| crystal | symmetry | system | expt. | theory | remark | result |
|---|---|---|---|---|---|---|
| SiC (carborundum) | P3m1 | -2% axial strain in the [1-100] direction | unstrained SiC (R3m): volume = 10.35 Å³/atom (diffraction) | DFT-HSE06 | - | volume 10.1 Å³ per atom |
| ordered Ca0.5Sr0.5O2 | C2/m | at a pressure of 12 GPa | - | DFT-HSE06 | - | theoretical band gap 4.60 eV |
| TaNiAgAl | F-43m | - | - | SevenNet-0 (machine-learned potential) | - | shear modulus (Hill average) 30.14 GPa; Young's modulus (Hill average) 85.20 GPa; elastic constant C11 179.1 GPa; elastic constant C12 156.9 GPa; elastic constant C44 57.16 GPa; Poisson's ratio (Hill average) 0.414 |
| cobalt nickel silver antimonide CoNiAgSb4 | C2/m | +0.5% (010) biaxial strain | - | DFT (LDA) | - | density of states within about 0.4 eV of the Fermi level 0.577 states/eV per atom |
| Cr3Pb2As2O2 | I-4m2 | biaxially strained by -3% in the (001) plane, cell otherwise fixed | - | DFT-PBEsol | - | density of states within about 0.2 eV of the Fermi level 0.621 states/eV per atom; spin polarisation near the Fermi level 49.18 %; largest spin moment on one atom 2.533 μB; mean in-plane stress, positive in tension -8.031 GPa |
| intermetallic MnNi2Al4 | R-3m | - | - | HISS | - | theoretical band gap 0.00 eV |
| HfBr2Cl | Amm2 | - | - | N12 | doubtful: the gap is so narrow that the bands may be crossed or inverted | theoretical smallest direct gap 0.197 eV |
| Zr3O | P6322 | +1% biaxial strain in the (0001) plane | unstrained Zr3O (R-3c): volume = 17.83 Å³/atom (diffraction) | DFT-r2SCAN | - | volume 18.2 Å³ per atom |
| spinel nickel cobalt sulphide | - | -2% (001) biaxial strain | - | DFT-PBEsol | - | volume 13.6 Å³ per atom |
| intermetallic Rh2Co | C2/m | -0.75% axial strain in the [010] direction | - | DFT-PBEsol | doubtful | net moment 0.81 μB per atom |
| C3ClBrTe3 | P2_1/c | at a pressure of 4 GPa | - | HSE06+D3 | - | theoretical smallest direct gap 1.680 eV |
| intermetallic Sr2Zn4Ga3Sn | P-4m2 | at a pressure of 6 GPa | - | MN15-L | - | density of states within about 0.2 eV of the Fermi level 0.317 states/eV per atom |
| intermetallic ZrRh4Ga3 | R-3m | -1% (0001) biaxial strain | - | BEEF-vdW | - | theoretical band gap 0.00 eV |
| SnPb2STeSe | Cm | - | - | DFT-PBEsol | - | energy of formation -0.44 eV per atom |
| magnesium tantalum boride MgTa2B6 | P6/mmm | - | - | DFT-HSE06 | - | density of states within about 0.2 eV of the Fermi level 0.115 states/eV per atom |
| SbCl5 (antimony(V) chloride) | P2_1/c | - | - | rVV10 | - | lowest optical phonon at the zone centre (negative if imaginary) 19.51 cm⁻¹ |
| intermetallic Fe2Co | P-3m1 | biaxially strained by +2.4% in the (0001) plane, cell otherwise fixed | - | TM | - | net moment 2.34 μB per atom |
| intermetallic CoCu5Pd3 | Imm2 | - | - | DFT-r2SCAN | - | density of states within about 0.2 eV of the Fermi level 0.407 states/eV per atom; spin polarisation near the Fermi level -24.89 %; largest spin moment on one atom 2.132 μB |
| FeCo2Pt | P4/mmm | - | - | DFT-PBEsol | - | density of states within about 0.2 eV of the Fermi level 1.032 states/eV per atom; mean Fermi velocity 3.196 10⁵ m/s; spin polarisation near the Fermi level -45.37 %; largest spin moment on one atom 2.729 μB; orbital moment of the most magnetic element 0.063 μB |
| Pt2V2Se7Te | P3m1 | ferromagnetic (10-10) planes stacked antiferromagnetically | - | HSE06+D3(BJ) | - | theoretical band gap 0.00 eV |
| Cd4AsSe2I | Aem2 | - | - | MACE-MPA-0+D3(BJ) (machine-learned potential) | - | shear modulus (Hill average) 9.20 GPa; Young's modulus (Hill average) 25.54 GPa; highest zone-centre vibration of the computed cell 233.4 cm⁻¹; energy relative to the I-42m order -4.860 meV/atom; Poisson's ratio (Hill average) 0.388; longitudinal speed of sound in a polycrystal 3.054 km/s |
| indium zirconium carbide In2ZrC | P6_3/mmc | - | - | DFT (LDA) | without LO-TO splitting | top optical phonon 397 cm⁻¹ |
| Lu2S3 (lutetium sesquisulfide) | R-3m | +1% (0001) biaxial strain | - | rev-vdW-DF2 | - | volume 25.2 Å³ per atom |
| HgPbMg2Te4 | C2/m | - | - | PET-OMat-S (machine-learned potential) | - | volume 29.6 Å³ per atom |
| intermetallic WRuCu | I4mm | - | - | DFT-HSE06 | - | density of states within about 0.2 eV of the Fermi level 0.521 states/eV per atom; mean Fermi velocity 3.660 10⁵ m/s |
| CuCo5 | Cmmm | +2.25% biaxial strain in the (100) plane | - | optB88-vdW | - | net moment 1.35 μB per atom |
| Co4Ru5 | I4/mmm | - | - | SevenNet-0 (machine-learned potential) | - | volume 12.6 Å³ per atom |
| Mn6S4SeTe | Cm | using the Cd6S4SeTe cell parameters | - | r²SCAN+rVV10 | - | largest spin moment on one atom 4.618 μB |
| rock-salt yttrium(III) nitride | Fm-3m | +1.5% [001] uniaxial strain, lateral dimensions fixed | unstrained YN (Fm-3m): band gap = 1.5 eV | GW (G₀W₀@HSE06) | - | theoretical band gap 1.14 eV |
| mercury tungsten fluoride HgWF6 | R-3 | - | - | r²SCAN-L | doubtful | mean electron mass 7.22 electron masses |
| alpha-titanous chloride | R-3 | - | - | rev-vdW-DF2 | - | largest spin moment on one atom 0.834 μB |
| Sr2Ni6Sn | C2/m | +0.5% uniaxial strain along [100] | - | DFT-HSE06 | - | density of states within about 0.2 eV of the Fermi level 0.296 states/eV per atom; energy relative to the unstrained cell 0.099 meV/atom; uniaxial stress, positive in tension 0.238 GPa |